First-principles data

| crystal | symmetry | case | lab value | functional | computed energy gap [eV] |
|---|---|---|---|---|---|
| C1 O3 Rb2 | P2₁/c | - | - | PBE+D3 | 3.63 |
| Ba3 Cl1 O10 P3 | Pca2₁ | on the r2SCAN structure | - | DFT-HSE06 | 7.03 |
| Ba2 Gd1 In1 Se5 | Cmc2₁ | on the r2SCAN+rVV10 structure | band gap = 2.24 eV (diffuse reflectance) | CAM-B3LYP | 4.56 |
| full-Heusler Ru₂VSi | - | - | - | BLYP | 0.00 |
| Ba1 Cu2 Ge1 S4 | P3₁21 | - | band gap = 2.47 eV (powder) | DFT-PBEsol | 1.08 |
| In2 Li2 Se6 Si1 | Cc | on the r2SCAN+rVV10 structure | band gap = 2.54 eV (powder) | PBEsol with ACBN0's U's | 2.42 |
| In6 S7 | P2₁/m | - | band gap = 0.64 eV (single crystal, electrical conductivity and Hall coefficient against temperature) | HSE06+D3 | 0.63 |
| B3 Ca4 La1 O10 | Cm | - | - | vdW-DF-cx | 4.46 |
| KSbSe2 | P-1 | on the r2SCAN+rVV10 structure | - | r2SCAN with spin-orbit coupling | 1.63 |
| spinel ZnFe₂O₄ | - | on the r2SCAN+U structure | band gap = 1.9 eV (approximate value) | G₀W₀@r2SCAN with spin-orbit coupling | 2.38 |
| BiTeI | P3m1 | on the r2SCAN+rVV10 structure | optical gap = 0.39 eV (295 K, absorption) | QSGW with the vertex | 1.87 |
| P2 S6 Zn2 | C2/m | - | band gap = 3.3 eV (optical absorption) | DFT-HSE06 | 3.23 |
| K4Ge(P2S6)2 | C2/c | on the r2SCAN+rVV10 structure | K4Ge(P2S6)2 (monoclinic): band gap = 3.0 eV (single crystal) | HISS | 3.60 |
| cubic Hf3N4 | I-43d | - | band gap = 1.8 eV (cubic Th3P4 type, nearly direct; spectroscopy combined with theory, soft X-ray spectroscopy) | r2SCAN0 | 2.90 |
| O3 Rh2 | R3̄c | on the r2SCAN structure | band gap = 1.4 eV (I) | QSGW | 2.45 |
| KF | Fm-3m | on the r2SCAN structure | band gap = 10.7 eV (rocksalt) | evGW0 | 11.23 |